Simulation summary

compound & symmetry & system & method & remark & result & experiment \\
\hline
CoW2Ti & No. 44 & - & MACE-MPA-0 (machine-learned potential) & - & compression modulus 224 GPa & - \\
Al5N2AsSb2 & No. 160 & - & HSE06 hybrid DFT & doubtful: it relaxed to a cell whose proportions differ from the given one's by over 8% & volume per atom 19 Å³/atom & - \\
TaSiGe & P3212 & - & BEEF-vdW & - & calculated energy band gap 0.0 eV & TaSiGe (phase not stated): band gap 0 eV (metallic, no gap) \\
Al2AgLiSe4 & No. 121 & +3.6% shear deformation between [110] and [001] & GGA-PBEsol & - & calculated direct band gap 1.528 eV & - \\
CuFe2Ca3O6 & No. 12 & - & r2SCAN meta-GGA & - & volume per atom 12 Å³/atom & - \\
SnCdSe & No. 156 & - & GGA-PBEsol & - & volume per atom 25 Å³/atom & - \\
MoMgSrBaO6 & No. 216 & - & r2SCANh & - & calculated energy band gap 3.3 eV & - \\
Fe4MnEr & No. 216 & - & GGA-PBEsol & - & ΔHf 0.1 eV per atom & - \\
In7PAs6 & R3m & +1% uniaxial strain along [11-20] & r2SCAN meta-GGA & without LO-TO splitting & top zone-centre optical mode 315 cm-1 & - \\
Ru2Nb2CN & No. 44 & - & r2SCAN+SOC & - & density of states within about 0.2 eV of the Fermi energy 0.741 states/eV per atom & - \\
BaCa2Ta2O8 & R3m & - & r2SCAN meta-GGA & doubtful & hole effective mass (harmonic mean over directions) 2.788 m_e & - \\
Mg2PtCu & Fm-3m & - & HSE12s & - & density of states within about 0.2 eV of the Fermi energy 0.271 states/eV per atom; mean carrier speed at the Fermi energy 11.97 10⁵ m/s & - \\
Ta4CP & C2/m & - & SevenNet-0 (machine-learned potential) & doubtful: it relaxed to a cell whose proportions differ from the given one's by over 8% & isotropic shear modulus μ (Hill approximation) 46.70 GPa; Hill Young's modulus EH 126.8 GPa; Voigt-Reuss-Hill Poisson ratio ν_VRH 0.357; vL (polycrystal) 4.022 km/s; polycrystalline transverse sound velocity 1.896 km/s; θD from elastic constants 250.3 K & - \\
ZnHf & No. 129 & - & MACE-MPA-0 (machine-learned potential) & - & ΔHf -0.1 eV per atom & - \\
BaSrPtGa & R3m & - & MACE-MPA-0 (machine-learned potential) & - & isotropic shear modulus μ (Hill approximation) 7.84 GPa; Hill Young's modulus EH 20.28 GPa; elastic tensor component C11 39.48 GPa; elastic tensor component C12 20.72 GPa; elastic tensor component C13 5.10 GPa; elastic tensor component C33 20.93 GPa & - \\
NiCrBaAs2 & No. 119 & +3.6% (100) biaxial strain & r2SCAN+rVV10 & doubtful & calculated energy band gap 0.0 eV & - \\
BaAsO3 & Fm-3m & - & GGA-PBEsol & - & compression modulus 149 GPa & - \\
Pt2GeSi & No. 8 & - & GGA-PBEsol & - & density of states within about 0.2 eV of the Fermi energy 0.317 states/eV per atom; isotropic shear modulus μ (Hill approximation) 22.70 GPa; Hill Young's modulus EH 65.11 GPa; isotropically averaged Drude plasma energy 7.867 eV; orientationally averaged ρλ figure of merit 9.016 10⁻¹⁶ Ω m²; Voigt-Reuss-Hill Poisson ratio ν_VRH 0.434 & - \\
rock-salt indium monoarsenide & No. 225 & - & r2SCAN meta-GGA & - & volume per atom 23 Å³/atom & InAs (F-43m): volume 27.79 Å³/atom (diffraction) \\
Zn2BeSeTeS & No. 8 & - & PET-OMat-S (machine-learned potential) & - & isotropic shear modulus μ (Hill approximation) 31.08 GPa; Hill Young's modulus EH 79.14 GPa; maximum zone-centre vibrational frequency of the computational cell 517.5 cm-1; mixing enthalpy with respect to P3m1 BeZn2SeTe2 and P3m1 BeZn2SeS2 17.96 meV/atom; Voigt-Reuss-Hill Poisson ratio ν_VRH 0.273; vL (polycrystal) 4.588 km/s & - \\
silicon(IV) oxide & No. 72 & -3.6% (010) biaxial strain & r2SCAN meta-GGA & without LO-TO splitting & top zone-centre optical mode 1251 cm-1 & unstrained SiO2 (P42/mnm): highest zone-centre phonon 966.2 cm⁻¹ (Raman) \\
TiRu2Nb & No. 225 & - & GGA-PBEsol & - & volume per atom 15 Å³/atom & - \\
AlHfSi & No. 189 & - & GGA-PBEsol & without LO-TO splitting & top zone-centre optical mode 393 cm-1 & - \\
PbCuAgSiTe4 & No. 82 & - & r2SCAN+rVV10 & doubtful & average electron effective mass 1.17 m_e & - \\
In3Al2GaP5Bi & No. 8 & - & optB86b-vdW & doubtful: it includes the strain energy of another functional's geometry & mixing enthalpy with respect to Cm In3Al3P5Bi and Cm In3Ga3P5Bi 1.474 meV/atom & - \\
Sn3Ge2 & No. 44 & P = 1 GPa & r2SCAN meta-GGA & - & density of states within about 0.2 eV of the Fermi energy 0.059 states/eV per atom & - \\
RhNbO4 & I41md & - & PET-MAD-S 1.6 (machine-learned potential) & - & lattice thermal conductivity (κxx + κyy + κzz)/3 at 300 K 8.586 W/mK; 300 K lattice thermal conductivity (LTC) transverse to the c axis 8.228 W/mK; phonon thermal conductivity along the c-axis at 300 K 9.301 W/mK; average lattice thermal conductivity of the isotopically pure crystal at 300 K 8.590 W/mK & - \\
NiPdGe & No. 129 & uniaxial [001] strain of +1% & HSE06 hybrid DFT & - & calculated energy band gap 0.0 eV & - \\
Pt2Te3S & No. 164 & - & HSE06+D3(BJ) & - & elastic tensor component C44 52.55 GPa; maximum zone-centre vibrational frequency of the computational cell 305.2 cm-1; Voigt-Reuss-Hill Poisson ratio ν_VRH 0.246 & - \\
AgAuPdSr & No. 119 & in the unit cell of CaPdAuAg & GGA-PBEsol & - & in-plane ρλ product 17.43 10⁻¹⁶ Ω m²; bulk resistivity × MFP, c direction 16.45 10⁻¹⁶ Ω m² & - \\
1T-VTe2 & P-3m1 & - & r2SCAN+rVV10 & - & density of states within about 0.2 eV of the Fermi energy 0.730 states/eV per atom; mean carrier speed at the Fermi energy 2.435 10⁵ m/s; spin polarisation near the Fermi level 74.01 %; maximum local spin moment 1.584 Bohr magnetons & - \\
CoYH6 & No. 166 & - & WC & - & hole effective mass (harmonic mean over directions) 0.354 m_e & - \\